DFT results

crystal	space group	case	functional	result	lab value
monoclinic Hf$_2$TiNb$_3$O$_9$N$_3$	P2$_1$	-	HSE06 hybrid DFT	calculated E$_g$ (with SOC) 3.65 eV; ρ 7.42 g/cm3	-
orthorhombic Ge$_3$O$_3$N$_2$	Cmc2$_1$	temperature: 300, bands: hse06, carriers: electrons, doping: 19	derived from HSE06 and from r2SCAN's bands fitted to HSE06's (with spin-orbit coupling)	calculated E$_g$ (with SOC) 4.28 eV	-
tetragonal Cs$_2$Tl$_2$PdSn$_2$Te$_9$	P4/mbm	-	HSE06 hybrid DFT	calculated E$_g$ (with SOC) 1.24 eV	-
schafarzikite-type zinc antimonite	-	temperature: 900, carriers: holes, doping: 19	r2SCAN's bands with HSE06's correction to the gap (with spin-orbit coupling)	calculated E$_g$ (with SOC) 3.64 eV	-
triclinic Al$_6$TeO$_{12}$	P-1	-	HSE06 hybrid DFT	calculated E$_g$ (with SOC) 4.47 eV; ρ 4.28 g/cm3; formation energy ΔE$_{cp}$ relative to the most competing phases 35 meV per atom	-
trigonal Ba$_2$TiTa$_2$WO$_{12}$	P3	-	r2SCANh	calculated E$_g$ (with SOC) 4.46 eV; ρ 6.43 g/cm3; formation energy ΔE$_{cp}$ relative to the most competing phases 29 meV per atom	-
Hg8ZrTi7O24	R3	-	r2SCANh	calculated E$_g$ (with SOC) 2.41 eV; ρ 8.59 g/cm3; formation energy ΔE$_{cp}$ relative to the most competing phases 91 meV per atom	-
tetragonal Be$_2$GeSiN$_4$	I-4	temperature: 300, bands: hse06, carriers: holes, doping: 19	derived from HSE06 and from r2SCAN's bands fitted to HSE06's (with spin-orbit coupling)	calculated E$_g$ (with SOC) 4.70 eV	-
tetragonal MgGa$_2$GeN$_4$	I-42m	temperature: 300, bands: hse06, carriers: holes, doping: 19	derived from HSE06 and from r2SCAN's bands fitted to HSE06's (with spin-orbit coupling)	calculated E$_g$ (with SOC) 3.43 eV	-
orthorhombic TiSn$_7$O$_{16}$	Cmmm	-	HSE06 hybrid DFT	calculated E$_g$ (with SOC) 3.24 eV	-
ZnSb2O6	P42/mnm	-	derived from HSE06 and from r2SCAN's bands fitted to HSE06's (with spin-orbit coupling)	calculated E$_g$ (with SOC) 2.77 eV	optical gap = 3.38 eV (the weak onset of a forbidden direct transition, at an unstated temperature, from a Tauc plot, on a single crystal)
monoclinic In$_2$Al$_2$GeTe$_4$	C2	temperature: 600, carriers: electrons, doping: 19	r2SCAN's bands with HSE06's correction to the gap (with spin-orbit coupling)	calculated E$_g$ (with SOC) 1.77 eV	-
monoclinic Sc$_2$OSe$_2$	C2/m	temperature: 300, carriers: electrons, doping: 19	r2SCAN's bands with HSE06's correction to the gap (with spin-orbit coupling)	calculated E$_g$ (with SOC) 1.17 eV	-
triclinic KSrBiTeO$_6$	P-1	temperature: 300, bands: hse06, carriers: holes, doping: 19	derived from HSE06 and from r2SCAN's bands fitted to HSE06's (with spin-orbit coupling)	calculated E$_g$ (with SOC) 2.14 eV	-
NbVTe2Cl6O2F8	Pm	-	HSE06 hybrid DFT	calculated E$_g$ (with SOC) 4.20 eV	-
tetragonal Ba$_2$Al$_6$SnTe$_{12}$	P4/n	-	HSE06 hybrid DFT	calculated E$_g$ (with SOC) 1.54 eV	-
NaAgSb2	Pna21	temperature: 900, carriers: electrons, doping: 19	r2SCAN's bands with HSE06's correction to the gap (with spin-orbit coupling)	calculated E$_g$ (with SOC) 0.85 eV	-
triclinic Bi$_8$Zr$_3$Ti$_5$O$_{28}$	P1	-	r2SCANh	calculated E$_g$ (with SOC) 3.49 eV; ρ 7.32 g/cm3; formation energy ΔE$_{cp}$ relative to the most competing phases 21 meV per atom	-
LiCu6In3Hf2O12	P-31m	-	r2SCAN meta-GGA	calculated E$_g$ (with SOC) 0.98 eV	-
Zn2In3GaO8	R-3m	temperature: 300, bands: hse06, carriers: electrons, doping: 19	derived from HSE06 and from r2SCAN's bands fitted to HSE06's (with spin-orbit coupling)	calculated E$_g$ (with SOC) 3.13 eV	-